Ag2Ga3Al6 (space group R-3m), neutral Ga vacancy (site 2 of 2), 44-atom cell, from the pure elements by GGA-PBEsol (remark: doubtful) → energy of formation 0.64 eV
tetragonal Sr2MnPt3Si4 (space group P-4m2) by TM → DOS within ~0.4 eV of EF 0.504 states/eV per atom, degree of spin polarisation around EF -1.56 %, maximum site-projected spin moment 3.100 Bohr magnetons
tetragonal Sc5PdNi4 (space group P4/mmm), Pd_Sc⁰ (site 1 of 3), 40-atom cell, from the pure elements by PET-OMat-S (machine-learned potential) → energy of formation 0.37 eV
tetragonal ordered Zr0.8Ti0.2N (space group I4/m), (110) slab, 20.1 Å film by MACE-MPA-0 (machine-learned potential) → surface energy 2.07 J/m^2
MgSc2Zr (space group P4/mmm), Hf substituting for Zr, 1 in 8 by HSE06 hybrid DFT → DOS within ~0.4 eV of EF 0.747 states/eV per atom
orthorhombic VWCo2Ge2 (space group Pmn21) by r2SCAN meta-GGA → DOS within ~0.4 eV of EF 0.688 states/eV per atom, mixing energy relative to VCoGe and WCoGe in the Pnma structure -7.696 meV atom⁻¹
orthorhombic CuBiSe2 (space group Pnma) by GGA-PBEsol → polycrystalline shear modulus in the Voigt-Reuss-Hill approximation 19.50 GPa, E_Hill 52.07 GPa, ν_VRH 0.335
monoclinic LaAgSeTe (space group P21/c), S_Te, 1 in 8 by r2SCAN0 → calculated largest eigenvalue gap in the neighborhood of the Fermi level 2.257 eV, calculated energy gap between occupied and unoccupied states 2.257 eV
hexagonal NaGeSb (space group P63mc), (10-10) slab, 7.0 Å film by DFT-LDA (remark: doubtful: it includes the strain energy of another functional's geometry) → surface energy 0.66 J/m^2
monoclinic ordered Sn0.6Si0.4 (space group Cm), V_Sn⁰ (site 1 of 6), 30-atom cell by r2SCAN meta-GGA → DOS within ~0.4 eV of EF 0.223 states/eV per atom
triclinic bismuth dioxide (BiO2) (space group P-1), Re_Bi (6-fold site), 1 in 12 by DD-PBE0 (remark: doubtful) → calculated largest eigenvalue gap in the neighborhood of the Fermi level 1.147 eV [measured: undoped BiO2 (C2/c): band gap = 2.0 eV (powder)]
monoclinic La3Li3Bi3Sb (space group Cc) by MACE-MPA-0 (machine-learned potential) → polycrystalline shear modulus in the Voigt-Reuss-Hill approximation 28.60 GPa, E_Hill 69.54 GPa, highest zone-center phonon frequency of the computed cell 386.4 cm⁻¹, mixing energy relative to La3Li3Bi4 and La3Li3Sb4 in the I-43d structure 0.781 meV atom⁻¹, ν_VRH 0.215, longitudinal acoustic velocity (polycrystalline average) 3.270 km/s
Hf2Co3Ge, thin film exposing the (10-10) face, about 9 Å thick (on the ordered crystal's own axes) by HSE06 hybrid DFT → calculated energy band gap 0.00 eV
cubic Na3CaYS4 (space group P-43m) by GGA-PBEsol → heat of formation -1.33 eV/atom
trigonal Ir2HgO6 (space group P-31m), Hg_Ir⁰, 27-atom cell, from the pure elements by DFT-LDA (remark: doubtful: it includes the strain energy of another functional's geometry) → energy of formation 2.66 eV
TiCo3, thin film exposing the (0001) face, about 8 Å thick, with Mn for the outermost Ti by GGA-PBEsol → magnetic moment 1.01 μ_B/atom